Calculated properties

[DFT-LDA] C15 Co2Nb (Fd-3m) (remark: doubtful): highest spin moment of any atom = 0.000 Bohr magnetons
[GGA-PBE] CdMg2O3 (I-4m2), neutral Cd interstitial, 30-atom cell: maximum host-atom displacement = 1.141 Å
[vdW-DF] lithium iron phosphide LiFeP (P4/nmm), Mo_Fe, 1 in 8: DOS near EF (about ±0.4 eV) = 0.549 states/eV per atom, spin polarization P close to the Fermi level = -16.07 %, net spin magnetic moment per cell = 2.457 Bohr magnetons, highest spin moment of any atom = 0.603 Bohr magnetons
[GGA-PBEsol] pyrite-type RuSe2: ΔHf = -0.49 eV atom⁻¹; vs experimental value: formation enthalpy = -0.5599 eV/atom (298.15 K, static decomposition pressures)
[GGA-PBEsol] pyrite PtP2, (001) face, 11.4 Å film: ionization potential (IP) = 5.43 eV
[GGA-PBE] α-Ge3N4, O_N (site 3 of 4), 1 in 16: unit cell dimension a = 8.407 Å, lattice constant c = 6.030 Å, mean dopant-site bond length (CN = 3) = 1.950 Å, relative change in volume per atom = 1.940 %
[GGA-PBEsol] delta-SnAu, (10-10) face, 18.8 Å film: mean distance to the closest neighbouring atom = 2.795 Å, extent of the slab's atomic coordinates along the surface normal = 17.18 Å, shortest interatomic contact = 2.747 Å
[DFT-LDA] Mo2Co2Ni (I4/mmm), (110) surface, 5.5 Å film: DOS near EF (about ±0.2 eV) = 1.508 states/eV per atom, spin polarization P close to the Fermi level = -47.17 %, highest spin moment of any atom = 1.243 Bohr magnetons
[GGA-PBEsol] CrSeTe (P3m1), 2D sheet, 3 layers: DOS near EF (about ±0.2 eV) = 0.532 states/eV per atom, spin polarization P close to the Fermi level = 63.51 %, highest spin moment of any atom = 2.463 Bohr magnetons
[GGA-PBEsol] CrB-type IrTh, Cd_Ir, 1 in 12 (remark: doubtful: the average over energy may be far from the value at the Fermi level itself, and can even change the other way): DOS near EF (about ±0.4 eV) = 0.614 states/eV per atom
[DFT-LDA] Pt-Cu-Al compound PtCuAl4 (R-3m), neutral V_Al (10-fold site), 24-atom cell: DOS near EF (about ±0.4 eV) = 0.352 states/eV per atom
[rev-vdW-DF2] Sb3AlGa2P2As4 (Cm): enthalpy of mixing ΔH_mix from the Cm end members Sb3Ga3P2As4 and Sb3Al3P2As4 = 2.060 meV/atom